Rh2O3 [R-3c] by PBE+D3 → lattice constant a 5.151 Å, lattice constant c 13.909 Å; vs experiment: a = 5.11, c = 13.83 Å (D5_1 type (corundum))
tetragonal TlS [I4/mcm, No. 140] by r²SCAN+D4 → lattice constant a 7.921 Å, lattice constant c 6.953 Å; vs experiment: a = 7.79, c = 6.79 Å (powder X-ray diffraction at room temperature)
AlB2-type TaB2 by r²SCAN → lattice constant a 3.090 Å, lattice constant c 3.306 Å; vs experiment: a = 3.096, c = 3.224 Å (polycrystal, X-ray diffraction)
monoclinic Li3NiCoMnO6 [C2, No. 5] by optB88-vdW → lattice constant a 4.983 Å, lattice constant b 8.628 Å, lattice constant c 5.006 Å, cell angle β 109.49 degrees
double perovskite Ca3WO6 by SCAN → lattice constant a 5.513 Å, lattice constant b 5.797 Å, lattice constant c 9.678 Å, cell angle β 124.55 degrees; vs experiment: a = 5.54, b = 5.79 Å (powder XRD, on the paper's own axes)
CaNb2O6 [Pbcn] by r²SCAN+D4 → lattice constant a 14.973 Å, lattice constant b 5.752 Å, lattice constant c 5.207 Å; vs experiment: a = 14.94, b = 5.73, c = 5.22 Å (single crystal, single-crystal X-ray photographs, on the paper's own axes)
rhombohedral CsYTe3O8 [R-3, No. 148] by LAK → lattice constant a 7.399 Å, lattice constant c 29.455 Å; vs experiment: a = 7.377, c = 28.933 Å (298 K, diffraction)
tetragonal BiCuOSe [P4/nmm, No. 129] by PBE → lattice constant a 3.952 Å, lattice constant c 9.112 Å; vs experiment: a = 3.921, c = 8.913 Å (298 K)
orthorhombic LiGaSe2 by r²SCAN+D3 → lattice constant a 6.830 Å, lattice constant b 8.206 Å, lattice constant c 6.542 Å; vs experiment: a = 6.832, b = 8.237, c = 6.535 Å (diffraction, on the paper's own axes)
D019 Mg3Cd by vdW-DF3-opt2 → lattice constant a 6.254 Å, lattice constant c 5.062 Å; vs experiment: a = 6.31, c = 5.08 Å (D0_19)
δ-Er2S3 by BEEF-vdW → lattice constant a 10.136 Å, lattice constant b 3.998 Å, lattice constant c 17.634 Å, cell angle β 98.62 degrees
titanite-type CaSi2O5 [C2/c, No. 15] by PBE+D3 → lattice constant a 6.366 Å, lattice constant b 8.421 Å, lattice constant c 6.580 Å, cell angle β 113.26 degrees; vs experiment: a = 6.342 Å (single crystal, single-crystal X-ray diffraction at room pressure, on the paper's own axes)